First-principles data

## tetragonal Ta2WMn (P4/mmm, No. 123)
DFT (PBEsol) results
density of states within about 0.2 eV of the Fermi level: 0.567 states/eV per atom
mean Fermi velocity: 5.116 10⁵ m/s
shear modulus (Hill average): 96.06 GPa
Young's modulus (Hill average): 256.3 GPa
elastic constant C11: 412.2 GPa
elastic constant C12: 192.2 GPa

## ZrMoCN (P3)
DFT (r2SCAN) results
density of states within about 0.4 eV of the Fermi level: 0.442 states/eV per atom

## ZrIrP (Pnma), (100) surface, 16.2 Å film
optB88-vdW results
remark: doubtful: it includes the strain energy of another functional's geometry
surface energy: 2.77 J/m2

## monoclinic SiO2 (C2/m, No. 12), H_O (site 4 of 8), substitution level 1/24
DFT (r2SCAN) results
substitution energy: 7.06 eV

## rocksalt CdS
DFT (PBEsol) results
lattice constant a: 5.397 Å
expt.: a = 5.464 Å (powder)

## monoclinic ordered Mg0.25Cd0.75Te (Cm, No. 8)
hybrid DFT (HSE06) results
computed widest gap near the Fermi level: 1.905 eV
computed gap between filled and empty levels: 1.905 eV

## hexagonal K2NaBi (P6_3/mmc, No. 194), (10-10)-oriented surface, film 9.8 angstroms in thickness
DFT (r2SCAN) results
ionization energy: 2.46 eV

## tetragonal PdCu2 (I4/mmm, No. 139), Cu_Pd^0, calculated in a cell of 27 atoms
HSEsol results
density of states within about 0.4 eV of the Fermi level: 0.197 states/eV per atom

## orthorhombic ordered HgS0.75Se0.25 (Pmn2_1, No. 31)
MS1 results
remark: doubtful: it includes the strain energy of another functional's geometry
energy of formation: -0.14 eV/atom

## cubic CaZn (Pm-3m, No. 221), (110)-oriented surface, film 5.1 angstroms in thickness
hybrid DFT (HSE06) results
remark: doubtful: it includes the strain energy of another functional's geometry
surface energy: 0.64 J/m2

## orthorhombic NbCo6Al5 (Cmmm, No. 65), v_Co^0 (next to 6 Al, 6 Co and 2 Nb), calculated in a cell of 36 atoms
SOGGA results
density of states within about 0.4 eV of the Fermi level: 0.594 states/eV per atom
spin polarisation near the Fermi level: 12.80 %
net spin moment of the cell: 3.398 μB
largest spin moment on one atom: 0.352 μB

## tetragonal HfCuAl2 (P4/mmm, No. 123), v_Hf^0, calculated in a cell of 32 atoms
DFT (PBEsol) results
density of states within about 0.4 eV of the Fermi level: 0.417 states/eV per atom

## MAX-phase Zr2InN
LDA+SOC results
density of states within about 0.4 eV of the Fermi level: 0.415 states/eV per atom

## B20 RuGe (P213), Be substituting for Ru, 25% Be
hybrid DFT (HSE06) results
computed widest gap near the Fermi level: 0.381 eV
computed gap between filled and empty levels: 0.381 eV
expt.: undoped RuGe (B20 cubic, P213): band gap = 0.15 eV (ceramic, electrical resistivity)

## Ba4Mg3 (I4/mmm), Sr substituting for Ba (4-fold site), 1 in 20
DFT (r2SCAN) results
density of states within about 0.4 eV of the Fermi level: 0.970 states/eV per atom

## wurtzite ZnO (P63mc)
DFT (r2SCAN) results
lattice constant a: 3.235 Å
lattice constant c: 5.211 Å
density: 5.721 g/cm³
mean distance to the nearest neighbour: 1.970 Å
mean distance from Zn to its 4 nearest neighbours: 1.972 Å
expt.: a = 3.25 Å (wurtzite, bulk), density = 5.606 g/cm³ (bulk)

## monoclinic Sr6SeTe5 (C2/m, No. 12), Bi_Te (site 1 of 3), substitution level 1/15
hybrid DFT (HSE06) results
computed widest gap near the Fermi level: 1.069 eV
computed gap between filled and empty levels: 0.676 eV
net spin moment of the cell: 1 μB
largest spin moment on one atom: 0.524 μB

## orthorhombic WMoRuNi (Pmmm, No. 47), W_Ni^0, calculated in a cell of 32 atoms
DFT (r2SCAN) results
mean outward shift of the defect site's first shell of neighbours: 0.057 Å
largest shift of a host atom: 0.073 Å

## Cu2SiS3, (010) film, about 11 Å thick (on the ordered crystal's own axes), with O for the outermost S
hybrid DFT (HSE06) results
electron affinity: 3.83 eV

## triclinic KRbSe2O8F2 (P1, No. 1)
SevenNet-l3i5 (machine-learned potential) results
energy of formation: -0.86 eV/atom

## monoclinic BaSr2Pd2Cd2 (C2/c, No. 15)
DFT (r2SCAN) results
volume: 30.2 Å³/atom

## tetragonal Ca2ZnGa7 (P-4m2, No. 115), Ga_Ca^0, 30-atom cell, chemical potentials of the pure elements
DFT (PBEsol) results
defect formation energy: 2.54 eV

## D019 Fe3Ga, Ag_Fe, Ag doping level: 8.33%
DFT (PBEsol) results
density of states within about 0.4 eV of the Fermi level: 0.745 states/eV per atom
spin polarisation near the Fermi level: -24.88 %
net spin moment of the cell: 23.78 μB
largest spin moment on one atom: 2.278 μB

## monoclinic KAuCl4 (P2_1/c, No. 14)
DFT (r2SCAN) results
energy of formation: -1.12 eV/atom
expt.: formation enthalpy = -609 kJ/mol (isoperibol solution calorimetry)

## monoclinic GaAl5P5As (Pm, No. 6), Te_P (site 1 of 5), substitution level 1/10
MACE-MPA-0 (machine-learned potential) results
substitution energy: 0.93 eV

## Zr2AgIn (P4/mmm), (110) surface, 6.6 Å film
vdW-DF-C09 results
work function: 3.63 eV

## MgYAu4Zn2, slab cut parallel to the (11-20) plane, t ≈ 9 Å, outermost Au atoms replaced with Cd
DFT (PBEsol) results
work function: 4.09 eV

## Nb2CuZn3 (P63/mmc)
MACE-MPA-0 (machine-learned potential) results
remark: without LO-TO splitting
top optical phonon: 287 cm-1

## hexagonal TiVC2 (P6_3/mmc, No. 194), (11-20)-oriented surface, film 4.5 angstroms in thickness
DFT (r2SCAN) results
remark: doubtful: the cells may be in different spin or electronic states, so their differences needn't come from the stated change
density of states within about 0.2 eV of the Fermi level: 0.488 states/eV per atom

## tetragonal Ir3InAl2 (P4/mmm, No. 123), Ga_In, substitution level 1/4
WC results
density of states within about 0.4 eV of the Fermi level: 0.244 states/eV per atom

## triclinic Ni2Cu13 (P-1, No. 2), (010)-oriented surface, film 10.7 angstroms in thickness
DFT (r2SCAN) results
work function: 4.57 eV

## trigonal ordered GaP0.25As0.75 (P3m1, No. 156), v_As^0 (site 2 of 6), calculated in a cell of 48 atoms
DFT (PBEsol) results
remark: doubtful
net spin moment of the cell: 0.249 μB
largest spin moment on one atom: 0.023 μB